Calculated properties

With HSE06 fit to orders, Monte Carlo, we obtain for O4 Sn1 V1 (Cmmm) (transition: either) a magnetic transition temperature from a fit to HSE06 energies of spin configurations of 7.0 K.

With r2SCAN, we obtain for Mo4 N3 (121) (Imm2) a surface energy σ of 2.5 J m⁻².

With r2SCAN, we obtain for Mg2 O4 Ru1 (P4₁22) a cell volume per atom of 11 Å^3/atom.

With QSGW, we obtain for In2 Sn1 Te1 (I4̄2d) a theoretical band gap of 0.3 eV.

Calculations on Na3BS3 (C2/c) with r2SCAN+rVV10 yield a mass density of 2.09 g/cm3, an energy relative to the most stable decomposition products of -67 meV/atom and an atomisation energy per atom of 3.83 eV per atom.

Calculations on As1 Cd1 P1 (I2₁2₁2₁) with r2SCAN yield a theoretical Eg (direct) of 1.43 eV.

With r2SCAN+rVV10, we obtain for C1 Hf2 N4 (011̄1) (P3̄m1) a surface energy σ of 1.2 J m⁻².

With r2SCAN, harmonic, we obtain for rock-salt lutetium monotelluride a min ω_opt(Γ) (r2SCAN, < 0 if imaginary) of 146 cm-1, a highest zone-centre mode frequency from r²SCAN, neglecting LO–TO splitting of 146 cm-1, a lowest cell-doubling phonon frequency (r2SCAN, negative if imaginary) of -30 cm-1, a r2SCAN imaginary soft-mode frequency (most negative value, 0 if none) of -30 cm-1 and a highest frequency in the r²SCAN phonon dispersion of 153 cm-1.

Measurements on Si3N4 (P63/m) find a formation enthalpy of -828 kJ/mol, or -1.226 eV/atom (powder, 298.15 K, fluorine combustion calorimetry). Measurements on Si3N4 (α, P31c) find a cohesive energy of 3993.2 kJ/mol, or 5.9124 eV per atom. With the RPA on formation and cohesion (on r2SCAN's orbitals), we obtain for β-Si3N4 (P63/m) an energy of formation from the elements within the RPA of -1.198 eV per atom and a RPA cohesive energy of 5.84 eV per atom.

With HSE06, we obtain for Co1 F6 Zn1 (R3̄) a theoretical Eg (direct) of 2.50 eV.

With r2SCAN+rVV10, we obtain for S1 Sb2 Se2 (Pnma) a shear modulus of elasticity of 14 GPa and an elastic modulus of 35 GPa.

With r2SCAN, we obtain for Ge3 Nb2 Ti3 (P6₃/mcm) a mass density of 6.78 g/cm3, an energy relative to the most stable decomposition products of 47 meV/atom, an atomisation energy per atom of 5.46 eV per atom and a N(EF) of 0.65 per eV per atom.

With r2SCAN, we obtain for Fe5 Ge1 (P4/mmm) a bulk modulus K of 155 GPa.

Calculations on Ni6 Pt5 (2̄11) (P1) with r2SCAN yield a surface energy σ of 1.8 J m⁻².

With HSE06, we obtain for alpha-strontium cyanamide a theoretical Eg (direct) of 5.48 eV and a theoretical SOC-corrected band gap of 4.84 eV.

With r2SCAN+rVV10, we obtain for K1 Te2 Y1 (101̄1) (R3̄m) a surface energy σ of 0.6 J m⁻².